Simulation summary

Calculations on C6H16O14 (space group P-1, no. 2) (external pressure of 4 GPa) with HSE06+D3 yield a computed band gap of 7.14 eV.

With WC, we obtain for F6 Hg1 Mo1 (space group P6_3/mmc, no. 194) a computed band gap of 0.56 eV.

With r2SCAN0, we obtain for cubic tungsten(VI) oxide (under +1.5% shear between [110] and [001]) a computed band gap of 2.64 eV. As measured, WO3 (P21/c) has a band gap of 2.6 eV (n-type).

With HSE06+D3, we obtain for At2 Cl1 La1 (space group R3m, no. 160) a computed band gap of 2.86 eV.

Calculations on α-Bi2SeO5 with rSCAN yield a computed band gap of 3.36 eV.

Calculations on Lu1 Ni1 Pb1 (space group P6_3mc, no. 186) (external pressure of 8 GPa) with TM yield a computed band gap of 0.00 eV.

With r2SCAN, we obtain for C4 Cu1 Ir1 (space group Cmmm, no. 65) a computed band gap of 0.00 eV.

Calculations on Cl3 Si1 (space group R-3, no. 148) with HSE12 yield a computed band gap of 6.79 eV.

With LAK, we obtain for Nb4 O12 Pb1 Sr1 (space group P2/m, no. 10) a computed band gap of 3.04 eV.

With HSE06, we obtain for CuAlSiTe4 (space group I-4) a computed band gap of 1.81 eV.

Calculations on Al2 La1 Lu1 O6 (space group P-3m1, no. 164) (external pressure of 15 GPa) with HSE06 yield a computed band gap of 5.46 eV.

Calculations on SiGe (space group P-6m2) with HSE06 yield a computed band gap of 1.13 eV. In the lab, Si0.5Ge0.5 (alloy, amorphous) shows an optical gap of 1.43 eV (film, hydrogenated a-Si,Ge:H, about 50 at.% Ge, magnetron sputtered, Tauc plot).

Calculations on W1 Zr8 (space group I4/mmm, no. 139) with rev-vdW-DF2 yield a computed band gap of 0.00 eV.

Calculations on Hf1 Mo2 S8 Sn1 (space group P2/m, no. 10) (external pressure of 4 GPa) with HSE06 yield a computed band gap of 0.00 eV.

Calculations on In4 Rh3 (space group R-3m, no. 166) with mBEEF yield a computed band gap of 0.00 eV.

Calculations on CsRbH2 (space group P4/mmm) (+2.4% biaxial strain in the (110) plane, other dimensions held) with r2SCAN yield a computed band gap of 3.01 eV.

With HSE06, we obtain for Ca2OPo (space group P4/nmm) a computed band gap of 2.58 eV.

With PBEsol+DMFT, we obtain for Cs2MnFeC6N6 (space group Fm-3m) a computed band gap of 4.23 eV.

Calculations on NiAs-type niobium monosulfide with HSE12s yield a computed band gap of 0.00 eV.

With M11, we obtain for Ag2 Cd1 Sn1 Te4 (space group I-42m, no. 121) (uniaxial strain ∥ [001]: -2%) a computed band gap of 4.50 eV.

Calculations on Ni4AgSn2Sb (space group I4/mmm) (on the lattice of Ni4InSn2Sb) with r2SCAN+rVV10 yield a computed band gap of 0.00 eV.

Calculations on In3GaAl2As5P (space group Cm) with LDA yield a computed band gap of 0.38 eV.

Calculations on Hf3Ge2 (space group P4/mbm) (-2.4% biaxial strain in the (001) plane) with PBEsol yield a computed band gap of 0.00 eV. In the lab, unstrained Hf3Ge2 (P4/mbm) shows a band gap of 0 eV (metallic, no gap).

With PBEsol, we obtain for Ca1 Cs2 S4 Zn2 (space group C2/m, no. 12) (uniaxial strain ∥ [010]: -1%) a computed band gap of 2.52 eV.